{"compound": "L21 AlCo2Fe", "system": "neutral missing Al atom (v_Al), 32-atom cell, from the pure elements", "method": "GGA-PBEsol", "E_form [eV]": 3.50}
{"compound": "ordered Hg0.5Zn0.5S", "space_group": "R3m, #160", "method": "MACE-MPA-0+D3(BJ) (machine-learned potential)", "average volume per atom [Å^3/atom]": 22.6}
{"compound": "ordered Si0.75Ge0.25", "space_group": "P-4m2, #115", "method": "Tersoff (force field)", "average volume per atom [Å^3/atom]": 20.6}
{"compound": "Pd", "space_group": "Fm-3m", "system": "(001) surface, 9.7 Å film", "method": "GGA-PBEsol", "surface formation energy [J/m²]": 1.89, "experiment": "Pd (fcc, Fm-3m): mean surface energy = 2.1 J/m²"}
{"compound": "AuIn3Ni2", "space_group": "Cmmm, #65", "method": "GGA-PBE", "lattice parameter a [Å]": 5.646, "lattice parameter b [Å]": 9.192, "unit-cell edge length c [Å]": 4.483, "calculated density [g cm⁻³]": 9.404, "mean distance to the closest neighbouring atom [Å]": 2.696, "mean bond length at the Au site for 10-fold coordination [Å]": 2.793}
{"compound": "boron arsenide", "space_group": "I-4m2, #119", "system": "C-for-B substitution (C_B), under -0.8% of biaxial strain in the (001) plane, 25% C", "method": "r2SCAN+D3(BJ)", "theoretical widest band gap in the vicinity of the Fermi level [eV]": 0.781, "theoretical HOMO-LUMO gap [eV]": 0.000, "experiment": "undoped BAs (cubic (zinc blende), F-43m): band gap = 1.82 eV (single crystal, 300 K, UV-visible absorption)"}
{"compound": "ordered In0.4Al0.6As", "space_group": "Imm2, #44", "system": "(100) surface plane, 8.3 Å film", "method": "PET-OMAD-S+D3(BJ) (machine-learned potential)", "surface formation energy [J/m²]": 0.92}
{"compound": "Al2Co3Fe", "space_group": "P-3m1, #164", "method": "WC", "density of states within about 0.4 eV of the Fermi energy [states/eV per atom]": 0.430, "spin polarisation in the vicinity of the Fermi level [%]": 17.84, "maximum local spin moment [μ_B]": 2.662, "mixing energy relative to CoFe and CoAl in the Pm-3m structure [meV/atom]": -12.98}
{"compound": "lautite (AsCuS)", "space_group": "Pnma, #62", "system": "(010) surface plane, 5.6 Å film", "method": "WC", "remark": "doubtful: it includes the strain energy of another functional's geometry", "surface formation energy [J/m²]": 0.47}
{"compound": "ordered YAl0.5In2.5", "space_group": "I4/mmm, #139", "method": "GGA-PBEsol", "theoretical VBM–CBM gap [eV]": 0.00}
{"compound": "CoSi4W", "space_group": "P4/mmm, #123", "method": "GGA-PBE", "density of states within about 0.4 eV of the Fermi energy [states/eV per atom]": 0.295}
{"compound": "S4SnV", "space_group": "C2/m, #12", "system": "atomically thin sheet, 1 layer", "method": "LDA", "magnetic moment per atom [μB/atom]": 0.12}
{"compound": "SnPt2Se6", "space_group": "P-3m1", "system": "neutral O interstitial, 36-atom cell", "method": "r2SCAN+D3(BJ)", "maximum host-atom displacement [Å]": 0.570}
{"compound": "Br5ClCu6", "space_group": "P31m, #157", "method": "GFN1-xTB (tight binding)", "average electron effective mass [mₑ]": 0.33}
{"compound": "ClFY2", "space_group": "R3m, #160", "system": "(11-20) surface plane, 5.5 Å film", "method": "LDA", "theoretical VBM–CBM gap [eV]": 0.16}
{"compound": "zincblende indium antimonide", "system": "(110) surface plane, 9.4 Å film", "method": "GGA-PBE", "EA [eV]": 3.87, "experiment": "electron affinity = 4.59 eV (single crystal, (110) face, photoelectric threshold minus gap)"}
{"compound": "CGeSi2", "space_group": "P3m1, #156", "method": "LDA", "average volume per atom [Å^3/atom]": 14.7}
{"compound": "zinc-blende GeC", "space_group": "F-43m", "method": "GGA-PBE", "lattice parameter a [Å]": 4.605}
{"compound": "SeTe5Zn6", "space_group": "C2, #5", "system": "(100) surface plane, 19.1 Å film", "method": "GGA-PBEsol", "ionisation energy [eV]": 5.17}
{"compound": "Janus PtSSe", "space_group": "P3m1, #156", "system": "atomically thin sheet, 4 layers", "method": "GGA-PBEsol", "remark": "doubtful", "density of states within about 0.2 eV of the Fermi energy [states/eV per atom]": 0.171}
{"compound": "6H-PbI2", "space_group": "P3m1", "system": "sheet, 3 layers", "method": "PBE+D3(BJ)", "EA [eV]": 3.83}
{"compound": "InMnO3", "space_group": "P63/mmc, #194", "system": "neutral antisite In on the Mn sublattice (In_Mn), 30-atom cell", "method": "GGA-PBE", "remark": "not the ground state", "density of states within about 0.4 eV of the Fermi energy [states/eV per atom]": 0.130, "spin polarisation in the vicinity of the Fermi level [%]": 27.94, "net spin magnetic moment per cell [μ_B]": 19.29, "maximum local spin moment [μ_B]": 3.507}
{"compound": "ordered Hf0.5Zr0.5O2", "space_group": "P-4m2, #115", "system": "Ta-for-Hf substitution (Ta_Hf), 1 in 4", "method": "MACE-MPA-0 (machine-learned potential)", "substitutional energy [eV]": 2.13}
{"compound": "Ag2CuSn", "space_group": "Pmn21, #31", "method": "SevenNet-0 (machine-learned potential)", "average volume per atom [Å^3/atom]": 17.8}
{"compound": "Hf2Se6Zr", "space_group": "C2/m, #12", "system": "atomically thin sheet, 1 layer", "method": "PBE0@PBE", "EA [eV]": 4.31}
{"compound": "As2Ga3P", "space_group": "P3m1, #156", "system": "(11-20) surface plane, 5.9 Å film", "method": "LDA", "ionisation energy [eV]": 5.21}
{"compound": "SnGe2O6", "space_group": "C2", "method": "rigid-ion Morse (force field)", "bulk modulus B_0 [GPa]": 10}
{"compound": "Hf2S6Sn", "space_group": "C2/m, #12", "method": "SevenNet-l3i5+D3(BJ) (machine-learned potential)", "heat of formation [eV/atom]": -1.31}
{"compound": "Al2GaIn3P6", "space_group": "P3m1, #156", "system": "neutral missing In atom (v_In) (site 1 of 3), 36-atom cell", "method": "GGA-PBE", "theoretical HOMO-LUMO gap [eV]": 0.000}
{"compound": "face-centered cubic aluminum", "system": "(001) surface plane, 10.0 Å film", "method": "LDA", "surface formation energy [J/m²]": 1.13, "experiment": "Al (Fm-3m): mean surface energy = 1.14 J/m² (at 23-32% of melting temperature, possibly oxidized surface, void annealing)"}
{"compound": "wurtzite AlP", "space_group": "P63mc", "system": "(10-10) surface, 16.7 Å film", "method": "GGA-PBEsol", "EA [eV]": 3.97}
{"compound": "ordered InP0.2As0.8", "space_group": "R3m, #160", "system": "(11-20) surface plane, 8.6 Å film", "method": "GGA-PBEsol", "surface formation energy [J/m²]": 0.55}